Simulation summary

Measurements on MgBi2O6 (P42/mnm) find a band gap of 1.66 eV (trirutile, powder, UV-Vis diffuse reflectance). Within DFT-LDA, trirutile MgBi2O6 (remark: doubtful: the k-points may have missed a band edge, or a crossing of bands) is found to have a calculated lowest direct band-gap energy E_dir of 0.378 eV.
intermetallic NaAuZn2Sn [#107] was studied in SevenNet-l3i5 (machine-learned potential), where its formation enthalpy equals -0.20 eV atom⁻¹.
Within PET-OMAD-S (machine-learned potential), alpha-nickel monosulfide is found to have a shear modulus (VRH average) of 19.55 GPa, a Young's modulus E in the Hill approximation of 56.12 GPa, an energy relative to the R3m phase of 93.79 meV per atom, a Poisson's ratio (Hill) of 0.436, a longitudinal acoustic velocity (polycrystalline average) of 5.381 km/s and a S-wave velocity of the polycrystalline material of 1.818 km/s.
Experimentally, AlP (F-43m) has a static permittivity of 9.8 (zincblende). Within r2SCAN+D3(BJ)-ATM, cubic aluminium phosphide is found to have a static dielectric constant κ of 9.4.
Within vdW-DF2, Pt4Pd6LiCu [I4/mmm] is found to have a formation enthalpy of -0.14 eV atom⁻¹.
In the lab, CdBiO2I (alloy, I4/mmm) shows a band gap of 2.52 eV (nanostructure, optical absorption edge). Within HSE, CdBiO2I [#107] is found to have a calculated band-gap energy of 2.39 eV.
FrLuS2 [P63/mmc] was studied in GGA-PBEsol, where its volume per atom equals 27.4 Å³/atom.
Within GGA-PBEsol, CsKNaSb (cesium potassium sodium antimonide) [#164] (uniaxial strain ∥ [11-20]: -1.5%) is found to have a volume per atom of 39.9 Å³/atom.